In experiments on Si3N4 (P63/m), the highest zone-centre phonon is 1047 cm⁻¹ (Raman). At the PET-OMat-S (machine-learned potential) level, beta-Si3N4 (P63/m) (remark: without LO-TO splitting) shows a highest-frequency Γ mode without LO–TO splitting of 1029 cm^-1.